Benchmark for rock-salt PrN

Density: calculated: r²SCAN+rVV10 7.32 g/cm³; r²SCAN 7.25 g/cm³; PBE 7.21 g/cm³ | measured: 7.46 g/cm³ (rock salt)
Formation energy: calculated: PBE -1.239 eV/atom; r²SCAN+rVV10 -1.574 eV/atom; r²SCAN -1.501 eV/atom | measured: -327 kJ/mol, or -1.69 eV/atom (formation enthalpy, rock salt); -321.3 kJ/mol, or -1.665 eV/atom (formation enthalpy, powder, 298 K, oxide melt solution calorimetry)
Volume: calculated: r²SCAN+rVV10 17.58 Å³/atom; r²SCAN 17.73 Å³/atom; PBE 17.84 Å³/atom | measured: 16.73 Å³/atom (diffraction); 18.63 Å³/atom (diffraction)